Computed values

HISS gives C2H8NO2P in P21/c a CBM effective mass of 0.87 m_e. PBEsol gives CaC<sub>2</sub> (calcium carbide) in #139 (under 2 GPa pressure) (remark: without LO-TO splitting) a highest-frequency Γ mode without LO–TO splitting of 1868 1/cm. Experiment gives CaC2 (I4/mmm) at ambient pressure a highest zone-centre phonon of 1860 cm⁻¹ (powder). PBEsol+SOC gives Hg<sub>2</sub>Mn<sub>2</sub>SeTe<sub>3</sub> in #156 a DOS within ~0.2 eV of E<sub>F</sub> of 0.102 states/eV per atom, a maximum atom-resolved spin moment of 4.294 μB and a largest magnitude of the atomic orbital moment μ<sub>L</sub> of 0.027 μB. r²SCAN predicts that In<sub>3</sub>Bi<sub>3</sub>Se<sub>7</sub>S in #160 (+1.5% (11-20) biaxial strain) has a cell volume per atom of 30.4 Å^3/atom. HSEsol predicts that RuPtNiAl in F-43m (remark: doubtful: the average over energy may be far from the value at the Fermi level itself, and can even change the other way) has a DOS within ~0.2 eV of E<sub>F</sub> of 1.028 states/eV per atom. r²SCAN gives Ag<sub>2</sub>Te<sub>2</sub>Se in #12 a ΔE<sub>f</sub> of -0.01 eV per atom. r²SCAN+rVV10 gives Pt<sub>2</sub>Co<sub>2</sub>GeSi<sub>3</sub> in #6 (strained +5.4% in shear between [001] and [010]) a calculated electronic band gap of 0.00 eV. r²SCAN+D3(BJ) predicts that RbAs<sub>4</sub>N<sub>3</sub>O<sub>6</sub> in #191 has a hole eff. mass (directional harmonic avg.) of 2.080 m_e and a median of the energy distribution of optical transitions of 7.782 eV. HLE17 gives C26H10F2N4S2 in P-1 (at 3 GPa) a hole eff. mass (directional harmonic avg.) of 1.444 m_e. LDA gives HfNi<sub>2</sub>Si<sub>2</sub> (hafnium nickel silicide) in #139 (ε_[100] = +0.75%, uniaxial) a DOS within ~0.2 eV of E<sub>F</sub> of 0.512 states/eV per atom. PBEsol predicts that Nb3B4 in Immm has a compression modulus of 289 GPa. PET-OMAD-S+D3(BJ) (machine-learned potential) predicts that ordered K<sub>0.2</sub>Na<sub>0.8</sub>Cl in #71 has a cell volume per atom of 22.5 Å^3/atom. GW (G0W0@PBEsol) predicts that intermetallic Pt<sub>7</sub>Pd in #225 has a DOS within ~0.2 eV of E<sub>F</sub> of 1.754 states/eV per atom. r²SCAN gives intermetallic ZrAu<sub>2</sub>Al in #194 (-0.8% (0001) biaxial strain) a lattice constant a of 4.386 Å, a c-axis length of 8.801 Å, a crystallographic density D<sub>x</sub> of 11.60 g/cm3, a mean nearest-neighbour distance of 2.714 Å, a min. Zr–1NN distance of 2.899 Å and a d<sub>max</sub> from Zr to its first coordination shell of 2.989 Å. HSE12 predicts that CaLaCo<sub>2</sub>Si<sub>4</sub> (calcium lanthanum cobalt silicide) in #38 has a calculated electronic band gap of 0.00 eV. HSE06 gives Li<sub>2</sub>CdGeS<sub>3</sub>Se in #8 a calculated minimum direct energy gap of 3.011 eV, a G<sub>VRH</sub> of 19.29 GPa, a polycrystalline Young's modulus (Hill) of 50.15 GPa, a ν (Hill average) of 0.300, an isotropic aggregate V<sub>P</sub> of 4.374 km/s and a transverse elastic wave velocity in the polycrystal of 2.337 km/s.